First-principles data

Ni2Si5P7 in C2 | r2SCAN meta-GGA | average volume per atom: 17.3 Å³ per atom
Hf$_2$NCl$_2$ in P$\bar{3}$m1 | DFT (PBEsol) | average volume per atom: 17.9 Å³ per atom
Hg$_3$RhSe$_2$F$_5$ in Cm | r2SCAN+D4 | average volume per atom: 20.3 Å³ per atom
CsCo2Se2 in I4/mmm | DFT (PBEsol) | average volume per atom: 20.9 Å³ per atom
Cs2ScInF6 in No. 225 | r2SCAN+rVV10 | average volume per atom: 19.7 Å³ per atom
TiBeB in P-6m2 | r2SCAN+rVV10 | average volume per atom: 9.7 Å³ per atom
NaPbF$_3$ in P6$_3$22 | DFT (PBEsol) | average volume per atom: 16.7 Å³ per atom
BiBr$_3$ in Pnnm | r2SCAN+D4 | average volume per atom: 34.6 Å³ per atom; vs experimental value: BiBr3 (C2/m): volume 36.37 Å³/atom (diffraction)
LiMg$_2$In$_2$ in Cmcm | r2SCAN meta-GGA | average volume per atom: 21.5 Å³ per atom
Li$_3$TlCl$_2$ in P$\bar{3}$m1 | r2SCAN+rVV10 | average volume per atom: 18.8 Å³ per atom
D022 TaAl$_3$ in I4/mmm | r2SCAN meta-GGA | average volume per atom: 15.6 Å³ per atom; vs experimental value: volume 15.75 Å³/atom (293 K, diffraction)
Cs$_2$CdVBr$_6$ in Fm$\bar{3}$m | r2SCAN+U+rVV10 | average volume per atom: 31.6 Å³ per atom
CsPbBi in Imm2 | r2SCAN+rVV10 | average volume per atom: 41.9 Å³ per atom
BaI$_2$ in Pmn2$_1$ | r2SCAN meta-GGA | average volume per atom: 49.4 Å³ per atom; vs experimental value: BaI2 (Pnma): volume 42.18 Å³/atom (diffraction)
ZnBN in P-6m2 | r2SCAN+rVV10 | average volume per atom: 11.8 Å³ per atom
TaAs in I4$_1$md | r2SCAN meta-GGA | average volume per atom: 17.4 Å³ per atom